Simulation summary

YHf₂Zr [Pmm2, no. 25] / SevenNet-0 (machine-learned potential) / bulk modulus 80 GPa
GeO2 [Pccn], +1.5% biaxial strain in the (001) plane / PBEsol (remark: doubtful) / hole mass (harmonic mean over directions) 2.565 m_e
petedunnite (CaZnSi2O6) [C2/c], +2.25% shear strain between [100] and [010] / AM05 / calculated band gap 4.29 eV
ordered ScIn₀.₅Ga₀.₅O₃ [R3, no. 146] / SevenNet-l3i5 (machine-learned potential) / shear modulus (Hill average) 69.26 GPa / Young's modulus (Hill average) 182.7 GPa / elastic constant C11 286.6 GPa / elastic constant C12 142.1 GPa / elastic constant C13 109.8 GPa / elastic constant C33 233.9 GPa
Cd₂MoSiO₆ [Fm3̄m, no. 225] / PBEsol / density of states within about 0.2 eV of the Fermi level 0.330 states/eV per atom / spin polarisation near the Fermi level 67.76 %
Li₂BiAsO₆ [P4/m, no. 83], at a pressure of 6 GPa / PET-OMAD-S (machine-learned potential) / volume 10.7 Å³/atom
Ni [P63/mmc], spins ferromagnetic / r2SCAN / density of states at the Fermi level 1.302 states/eV per atom / mean Fermi velocity 2.619 10⁵ m/s / spin polarisation near the Fermi level -77.00 % / largest spin moment on one atom 0.735 μB; vs observed: Ni (fcc, Fm-3m): ordered moment = 0.6 μB (for Ni, 0 K, neutron diffraction)
Co₂PdGe [Fm3̄m, no. 225] / PBE / volume 12.8 Å³/atom
hexagonal close-packed zirconium, at a pressure of 4 GPa / PBEsol / density of states within about 0.2 eV of the Fermi level 0.998 states/eV per atom / mean Fermi velocity 3.536 10⁵ m/s / Drude plasma energy (mean over directions) 4.380 eV / Drude plasma energy (in the basal plane) 4.171 eV / Drude plasma energy (along c) 4.770 eV / resistivity times mean free path, ρλ (mean over directions) 11.46 10⁻¹⁶ Ω m²
Li₄AgF₅ [R3̄m, no. 166] / PET-MAD-S 1.6 (machine-learned potential) / formation energy -2.77 eV/atom
KBiHf2O6 [Pmm2], +3% uniaxial strain along [010] / RPBE / volume 15.0 Å³/atom
ordered MgGa₀.₅In₁.₅O₄ [R3̄m, no. 166] / PBEsol / lowest optical phonon at the zone centre (negative if imaginary) 85.13 cm⁻¹
CsNaMgSe2 [P-4m2] / LDA / lowest optical phonon at the zone centre (negative if imaginary) -56.86 cm⁻¹
cubic barium stannate [Pm3̄m, no. 221] / PBEsol / volume 14.1 Å³/atom; vs observed: volume = 13.87 Å³/atom (diffraction)
Sn2S3Se [P3m1] / PBE+D3(BJ) / lattice constant a 3.706 Å / lattice constant c 11.68 Å / density 4.930 g/cm³ / mean distance to the nearest neighbour 2.609 Å
VGeSi [F222, no. 22], ε_biax = +2.4% in the (010) plane / revPBE / density of states within about 0.2 eV of the Fermi level 0.709 states/eV per atom
NbWS₂Se₂, 2D form, under an in-plane biaxial strain of -1.5% / GFN1-xTB (tight binding) / density of states within about 0.2 eV of the Fermi level 0.700 states/eV per atom / energy relative to the unstrained cell 3.812 meV/atom / mean in-plane stress, positive in tension -1.483 N/m
ordered K₀.₅Na₀.₅TaO₃ [P4/mmm, no. 123] / r2SCAN / lowest optical phonon at the zone centre (negative if imaginary) -54.36 cm⁻¹
MnFePd₆ [P4/mmm, no. 123] / PBE / density 10.47 g/cm³ / mean distance to the nearest neighbour 2.743 Å / lattice constant a 3.903 Å / lattice constant c 7.804 Å / mean distance from the Pd site to its 12 nearest neighbours 2.760 Å
LiZnPTe₄ [I4̄, no. 82] / HSE06 / calculated smallest direct gap 1.804 eV
Zr3TiO8 [R-3m] / PBEsol / formation energy -3.36 eV/atom
Y₂Sc₅N₇ [R3̄m, no. 166], ε_biax = -1.5% in the (0001) plane / r2SCAN / strain normal to the (0001) plane 0.660 %
SnSi₁₁ [C2, no. 5], with the lattice vectors of GeSi₁₁ / r2SCAN / hole mass (harmonic mean over directions) 0.216 m_e
tantalum arsenide (TaAs) [Fm3̄m, no. 225] / PW91 (remark: doubtful: it includes the strain energy of another functional's geometry) / energy relative to the I41md structure 560.0 meV/atom
CaSe₂ [I4/mmm, no. 139] / PBE+D3(BJ) / lattice constant a 3.904 Å / lattice constant c 9.909 Å / density 4.354 g/cm³ / mean distance to the nearest neighbour 2.646 Å
4H-silicon carbide [P6₃mc, no. 186], P63mc (form 1) before relaxation / rSCAN / energy relative to the zinc blende structure -0.33 meV/atom
ordered W₀.₅Mo₀.₅Se₁.₅Te₀.₅ [P3m1, no. 156] / LDA / calculated smallest direct gap 0.803 eV
Mn₂FeCo [P4mm, no. 99], ε_biax = -0.75% in the (110) plane / PBE / volume 11.3 Å³/atom
AgNO2 [Imm2], +2.4% uniaxial strain along [100], other dimensions held / GW (G0W0 from PBE) / calculated smallest direct gap 3.718 eV
GeSb₂Se₄, 2D form, under an in-plane biaxial strain of +3.6% / r2SCAN (remark: doubtful) / work function 5.23 eV
FeVO₃ [R3c, no. 161], ε_biax = +3% in the (0001) plane / r2SCAN / strain normal to the (0001) plane -3.034 %
ordered In₀.₈Al₀.₂As [R3m, no. 160] / PBEsol0 / calculated smallest direct gap 1.087 eV